Computed values

At the SevenNet-0 (machine-learned potential) level, zinc-blende AlAs [F-43m] (+3% uniaxial strain along [001]) (remark: without LO-TO splitting) shows a top optical phonon of 287 cm-1. As measured, unstrained AlAs (zinc blende, F-43m) has a highest zone-centre phonon of 363 cm⁻¹ (Raman).
According to PET-OMat-S (machine-learned potential), CuSTeZn [No. 160] has a bulk modulus of 56 GPa.